| Crystal | Space group | System | Method | Remark | Result | measured |
|---|---|---|---|---|---|---|
| Cd2SnGeAs4 | #82 | - | r2SCAN+D3(BJ)-ATM | - | volume 26.5 A^3/atom | - |
| Li2AlCoO4 | P2/m | - | N12 | - | hole conductivity effective mass (directional harmonic mean) 3.666 m_0; G_VRH 108.4 GPa; E_VRH 265.6 GPa; Poisson's ratio ν_H in the Hill approximation 0.225; polycrystalline P-wave velocity 8.384 km s⁻¹ | - |
| Cd4SbAsI2 | #82 | - | DFT-PBEsol | - | electron band mass 0.07 m_0 | - |
| rhombohedral gallium trifluoride | - | - | PET-OMAD-S (machine-learned potential) | - | volume 11.8 A^3/atom | volume = 11.77 Å³/atom (293 K, diffraction) |
| Sr2PdO4 | Cmmm | - | DFT (r2SCAN) | - | lowest Γ-point phonon frequency excluding acoustic modes (imaginary reported as negative) 96.05 1/cm | - |
| ordered Mg0.25Zn0.75Se | #160 | - | optB88-vdW | doubtful: it includes the strain energy of another functional's geometry | ΔH_f -0.85 eV atom⁻¹ | - |
| Rb2AuCuSe2 (rubidium gold copper selenide) | #12 | +2% strain along [001], no Poisson relaxation | DFT (r2SCAN) | - | calculated direct band gap 1.787 eV | - |
| BaAl2Te4 (barium aluminum telluride) | #66 | - | hybrid DFT (HSE06) | - | mass density 4.627 g/cm³; avg. NN distance r_NN 2.764 Å; a-axis lattice constant 6.737 Å; unit-cell parameter b 12.20 Å; c 12.25 Å; mean Al-site bond distance (CN = 4) 2.631 Å | - |
| Li2Be2PAs | #99 | - | HSEsol | - | volume 13.4 A^3/atom | - |
| BaSrAu4Ag2Zn4 | #12 | - | PET-OMAD-S (machine-learned potential) | without LO-TO splitting | highest optical phonon frequency at Γ 188 1/cm | - |
| Ag3Cd2BiO6 (silver cadmium bismuth oxide) | #12 | (010) in-plane biaxial strain of -3% | HSE12 | - | volume 15.2 A^3/atom | - |
| NaCaLuH6 (sodium calcium lutetium hydride) | #174 | under 10 GPa pressure | Hartree-Fock | - | lowest Γ-point phonon frequency excluding acoustic modes (imaginary reported as negative) 66.31 1/cm | - |
| Fe-Pt-Ni compound Fe2Pt3Ni | #12 | - | PET-OMat-S (machine-learned potential) | without LO-TO splitting | highest optical phonon frequency at Γ 255 1/cm | - |
| BAl2PAs2 | Immm | - | DFT (r2SCAN) | - | mass density 4.278 g/cm³; avg. NN distance r_NN 2.350 Å; a-axis lattice constant 3.393 Å; unit-cell parameter b 5.224 Å; c 10.76 Å; mean B-site bond distance (CN = 6) 2.403 Å | - |
| InGa2P2As | I-4m2 | +3.6% biaxial strain in the (001) plane | GFN1-xTB (tight binding) | - | total energy per atom referenced to zero strain 16.01 meV per atom; ⟨σ_∥⟩ (tension positive) 2.896 GPa | - |
| cubic strontium titanium oxide | - | - | DFT (r2SCAN) | doubtful: two programs disagree under PBEsol | lowest Γ-point phonon frequency excluding acoustic modes (imaginary reported as negative) -84.38 1/cm | - |